Q: What does GGA-PBEsol give for tetragonal TaSiP (space group P4/nmm) (remark: without LO-TO splitting)?
A: The highest-frequency Γ mode without LO–TO splitting is 474 cm⁻¹.

Task: estimate the GGA-PBEsol result for monoclinic Ba₂CaTaO₆ (space group C2/m) (remark: without LO-TO splitting).
Answer: highest-frequency Γ mode without LO–TO splitting 755 cm⁻¹

Task: estimate the GGA-PBEsol result for tetragonal HfZr₃NbN₅ (space group I4mm) (remark: without LO-TO splitting).
Answer: highest-frequency Γ mode without LO–TO splitting 580 cm⁻¹

Q: What does PET-OMAD-S (machine-learned potential) give for W2Pt3Pd (space group Pmm2) (remark: without LO-TO splitting)?
A: The highest-frequency Γ mode without LO–TO splitting is 210 cm⁻¹.

Task: estimate the GGA-PBEsol result for Fe8Ni (space group I4/mmm) (remark: without LO-TO splitting).
Answer: highest-frequency Γ mode without LO–TO splitting 309 cm⁻¹

Task: estimate the MACE-MPA-0 (machine-learned potential) result for trigonal PdPt₂NiGe₂ (space group P3m1) (remark: without LO-TO splitting).
Answer: highest-frequency Γ mode without LO–TO splitting 229 cm⁻¹

Q: What does GGA-PBEsol give for hexagonal Fr₃As (space group P6₃/mmc) (remark: without LO-TO splitting)?
A: The highest-frequency Γ mode without LO–TO splitting is 86 cm⁻¹.

Q: What does GGA-PBEsol give for orthorhombic Cs₂PdAuO₄ (space group Amm2) (remark: without LO-TO splitting)?
A: The highest-frequency Γ mode without LO–TO splitting is 598 cm⁻¹.

Task: estimate the PET-MAD-S 1.6 (machine-learned potential) result for orthorhombic YZn₄Ga₂ (space group Cmmm) (remark: without LO-TO splitting).
Answer: highest-frequency Γ mode without LO–TO splitting 245 cm⁻¹

Q: What does GGA-PBEsol give for tetragonal YFePdSi₂ (space group I-4m2) (remark: without LO-TO splitting)?
A: The highest-frequency Γ mode without LO–TO splitting is 435 cm⁻¹.

Task: estimate the PET-OMat-S (machine-learned potential) result for Hf3Rh2NiGa3 (space group P-62m) (remark: without LO-TO splitting).
Answer: highest-frequency Γ mode without LO–TO splitting 218 cm⁻¹

Task: estimate the GGA-PBEsol result for V4Au2CN (space group P-3m1) (remark: without LO-TO splitting).
Answer: highest-frequency Γ mode without LO–TO splitting 733 cm⁻¹

Task: estimate the PET-OMat-S (machine-learned potential) result for Fe3B4 (space group Immm) (remark: without LO-TO splitting).
Answer: highest-frequency Γ mode without LO–TO splitting 903 cm⁻¹

Task: estimate the GGA-PBEsol result for monoclinic TaMo₁₀ (space group C2/m) (remark: without LO-TO splitting).
Answer: highest-frequency Γ mode without LO–TO splitting 256 cm⁻¹

Task: estimate the GGA-PBEsol result for monoclinic AgSnMnTe₃ (space group P2₁/m) (remark: without LO-TO splitting).
Answer: highest-frequency Γ mode without LO–TO splitting 172 cm⁻¹

Q: What does PET-OMat-S (machine-learned potential) give for tetragonal Mo₄Cr₃ (space group I4/mmm) (remark: without LO-TO splitting)?
A: The highest-frequency Γ mode without LO–TO splitting is 283 cm⁻¹.

Q: What does GGA-PBEsol give for trigonal LaZrNi₂Ge₂ (space group P-3m1) (remark: without LO-TO splitting)?
A: The highest-frequency Γ mode without LO–TO splitting is 245 cm⁻¹.

Task: estimate the PET-OMat-S (machine-learned potential) result for tetragonal Ta₂NbMo₃ (space group P4/mmm) (remark: without LO-TO splitting).
Answer: highest-frequency Γ mode without LO–TO splitting 243 cm⁻¹

Task: estimate the PET-OMat-S (machine-learned potential) result for monoclinic W₂Pt₄Ni₃ (space group C2/m) (remark: without LO-TO splitting).
Answer: highest-frequency Γ mode without LO–TO splitting 222 cm⁻¹

Task: estimate the GGA-PBEsol result for tetragonal MnFe₂F₈ (space group I-42m) (remark: not the ground state; without LO-TO splitting).
Answer: highest-frequency Γ mode without LO–TO splitting 459 cm⁻¹

Task: estimate the GGA-PBEsol result for monoclinic Pd₇Cu₅ (space group C2/m) (remark: without LO-TO splitting).
Answer: highest-frequency Γ mode without LO–TO splitting 237 cm⁻¹

Task: estimate the GGA-PBEsol result for hexagonal Mg₆PtGa₂ (space group P-62m) (remark: without LO-TO splitting).
Answer: highest-frequency Γ mode without LO–TO splitting 284 cm⁻¹

Q: What does PET-OMat-S (machine-learned potential) give for hexagonal Ti₄AuInC₂ (space group P-6m2) (remark: without LO-TO splitting)?
A: The highest-frequency Γ mode without LO–TO splitting is 622 cm⁻¹.

Task: estimate the rVV10 result for Y2O2BrI (space group P4mm) (remark: without LO-TO splitting).
Answer: highest-frequency Γ mode without LO–TO splitting 511 cm⁻¹

Q: What does r²SCAN give for orthorhombic Sc₅AsSe₄ (space group Immm) (remark: without LO-TO splitting)?
A: The highest-frequency Γ mode without LO–TO splitting is 256 cm⁻¹.

Q: What does PET-OMat-S (machine-learned potential) give for tetragonal WCr₈ (space group I4/mmm) (remark: without LO-TO splitting)?
A: The highest-frequency Γ mode without LO–TO splitting is 356 cm⁻¹.

Q: What does GGA-PBEsol give for ZrNiGe (space group P4/nmm) (remark: without LO-TO splitting)?
A: The highest-frequency Γ mode without LO–TO splitting is 274 cm⁻¹.

Task: estimate the GGA-PBEsol result for Ti3RhZn2 (space group P4mm) (remark: without LO-TO splitting).
Answer: highest-frequency Γ mode without LO–TO splitting 298 cm⁻¹

Task: estimate the MACE-MPA-0 (machine-learned potential) result for Sc2Zr3N4 (space group P-3m1) (remark: without LO-TO splitting).
Answer: highest-frequency Γ mode without LO–TO splitting 541 cm⁻¹

Q: What does MACE-MPA-0 (machine-learned potential) give for tetragonal Ni₅Cu₄ (space group I4/mmm) (remark: without LO-TO splitting)?
A: The highest-frequency Γ mode without LO–TO splitting is 235 cm⁻¹.

Q: What does CHGNet 0.3.0 (machine-learned potential) give for ScMoO2 (space group R-3m) (remark: without LO-TO splitting)?
A: The highest-frequency Γ mode without LO–TO splitting is 473 cm⁻¹.

Task: estimate the MACE-MPA-0 (machine-learned potential) result for SrCrO4 (space group I41/a) (remark: without LO-TO splitting).
Answer: highest-frequency Γ mode without LO–TO splitting 908 cm⁻¹
In experiments on SrCrO4 (P21/c), the highest zone-centre phonon is 970 cm⁻¹ (single crystal, Raman spectroscopy).